Calculated properties

When lithium metaniobate (C2/m) (-0.5% uniaxial strain along [010]) is calculated with PBEsol, the volume is 11.9 Å³/atom. When unstrained LiNbO3 (R3c) is measured, the volume is 10.62 Å³/atom (diffraction). We ran GFN1-xTB (tight binding) on Y3Si6N11 (P4bm) (at 4.5 GPa) and found that its calculated band gap is 0.52 eV. We ran MACE-MPA-0 (machine-learned potential) on SnSi5C4Ge2 (R3) and found that its volume is 14.6 Å³/atom. When SnGeSi₂O₈ (Imm2) (+1.5% uniaxial strain along [010]) is calculated with optB88-vdW, the mean electron effective mass is 0.28 m_e. We ran revTPSS on the hafnium zirconium vanadium oxide Hf₂ZrVO₈ (Pmm2) (remark: doubtful: it includes the strain energy of another functional's geometry) and found that its formation energy is -3.11 eV/atom. When the yttrium gallium nitride YGaN₂ (P3m1) is calculated with PBEsol, the lowest optical phonon at the zone centre (negative if imaginary) is 119.3 cm⁻¹. We ran r²SCAN on the lithium vanadium selenide LiVSe₂ (R-3m) and found that its density of states at the Fermi level is 0.186 states/eV per atom, its mean Fermi velocity is 0.930 10⁵ m/s, its spin polarisation near the Fermi level is 100 % and its largest spin moment on one atom is 1.827 μB. When PbAg₂GeTe₄ (Ama2) (-1.6% biaxial strain in the (001) plane) is calculated with TPSS, the mean electron effective mass is 0.41 m_e. When the lead cadmium selenide PbCdSe₂ (Pmn2₁) is calculated with rSCAN, the calculated smallest direct gap is 1.594 eV. We ran PBEsol on the tin carbide Sn₃C₅ (P-43m) and found that its density is 6.772 g/cm³, its mean distance to the nearest neighbour is 1.842 Å, its lattice constant a is 4.673 Å and its mean distance from the Sn site to its 4 nearest neighbours is 2.183 Å. When BAlAs₂ (Pmn2₁) is calculated with HSE06@PBE, the calculated smallest direct gap is 1.173 eV. When VWO₃F₂ (Cmcm) is calculated with PBE+U, the net magnetic moment is 0.43 μB/atom.